First-principles data

We ran PBE on a NbVC2(110) slab (P4/mmm, #123) (d_slab = 4.4 Å) and found that its WF is 3.61 eV.

When a MoWN(110) slab (P2/m, #10) (d_slab = 9.9 Å) is calculated with r2SCAN, the WF is 4.05 eV.

We ran PBE on a hcp Ru(10-10) slab (P63/mmc, #194) (d_slab = 9.4 Å) and found that its WF is 4.75 eV. When it is measured, the work function is 4.6 eV (single crystal, (10-10) face, recommended from several methods).

When an Al5V2(100) slab (P4/mbm, #127) (d_slab = 13.4 Å) is calculated with PBEsol, the WF is 4.24 eV.

We ran LDA on a neutral Sb vacancy (site 1 of 2) in a sheet of GeSb2Te4 (28-atom cell) (remark: doubtful) and found that its WF is 5.36 eV.

When a 2D sheet of 2H graphite (C) (1L) is calculated with PBE (remark: doubtful), the WF is 4.24 eV. Measurements on C (graphene monolayer, P63/mmc) find a work function of 4.4 eV (monolayer, UPS).

We ran LDA on a (100) film of VO2 (about 9 Å thick, with S for the outermost O) and found that its WF is 6.05 eV.

When a B20 RuGe(001) slab (d_slab = 9.8 Å) is calculated with HSE06, the WF is 4.66 eV.